silica (Pccn), (100)-plane biaxial strain: +3%, cell clamped out of plane by optB88-vdW => calculated smallest direct gap 5.094 eV [measured: unstrained SiO2 (P42/mnm): optical gap 8.75 eV (single crystal, 290 K, optical absorption threshold)]
3R-WS2 (R3m), at 1 GPa by HSE06@PBE => calculated smallest direct gap 2.488 eV [measured: WS2 (3R, R3m) at ambient pressure: smallest direct gap 2.06 eV (77 K, A exciton transition energy, exciton binding not added)]
indium phosphate (Cmmm) by PBEsol0 => calculated smallest direct gap 3.682 eV
ordered Rb0.5Li0.5S (P3m1) by HSE06@PBE => calculated smallest direct gap 2.184 eV
selenium dioxide (Pmc2_1) by HSE06@PBE => calculated smallest direct gap 5.199 eV
Ge7Si3 (R3m) by GFN1-xTB (tight binding) => calculated smallest direct gap 0.616 eV
Ti2HfSiO8 (C2/m), +2% equibiaxial strain in (001) by PW91 => calculated smallest direct gap 1.711 eV
NaYZr2O6 (Amm2), started as Cm by mBJ => calculated smallest direct gap 5.271 eV
zinc indium selenide (I-4), (001)-plane biaxial strain: +2%, cell clamped out of plane by PW91 => calculated smallest direct gap 0.950 eV [measured: unstrained ZnIn2Se4 (thiogallate, I-4): smallest direct gap 1.82 eV (300 K, optical)]
tetragonal calcium titanate, -2.4% equibiaxial strain in (001) by PBEsol+U => calculated smallest direct gap 2.774 eV [measured: unstrained CaTiO3 (orthorhombic perovskite, Pnma): smallest direct gap 3.5 eV (Gamma-Gamma, approximate)]
HfZnO3 (R3c) by HSE06@PBE => calculated smallest direct gap 5.440 eV
ordered ScGa0.5Al0.5O3 (Cm), uniaxial strain ∥ [100]: -0.75% by optB88-vdW => calculated smallest direct gap 2.873 eV